First-principles data

intermetallic Mg4Ga5Al2 in P2/m | r2SCAN meta-GGA | volume: 18.3 A^3/atom
yttrium cobalt arsenide (YCo2As2) in I4/mmm | r2SCAN meta-GGA | volume: 15.7 A^3/atom
calcium yttrium silver telluride (Ca2YAgTe4) in P2/m | r2SCAN+rVV10 | volume: 30.3 A^3/atom
intermetallic BaSr3Ca8 in Cm | r2SCAN meta-GGA | volume: 48.0 A^3/atom
rubidium cerium dysprosium sulfide (Rb3CeDy2S6) in C2/m | r2SCAN+rVV10 | volume: 27.8 A^3/atom
calcium titanium iridium germanide (Ca2TiIr4Ge3) in P-4m2 | r2SCAN meta-GGA | volume: 18.1 A^3/atom
lanthanum tungsten nitride (LaWN3) in C2/c | r2SCAN meta-GGA | volume: 16.6 A^3/atom
indium gallium neptunium iodide (InGa2NpI6) in R3 | r2SCAN+U | volume: 44.0 A^3/atom
intermetallic Pd15PtCu4 in P4/mmm | r2SCAN meta-GGA | volume: 14.3 A^3/atom
CuHgSeCl in Pbam | r2SCAN meta-GGA | volume: 24.0 A^3/atom [lab value: volume 23.54 Å³/atom (diffraction)]
Y8PtP3Te4 in R-3m | r2SCAN+rVV10 | volume: 26.1 A^3/atom
zirconium niobium boride (ZrNbB2) in Amm2 | r2SCAN meta-GGA | volume: 12.4 A^3/atom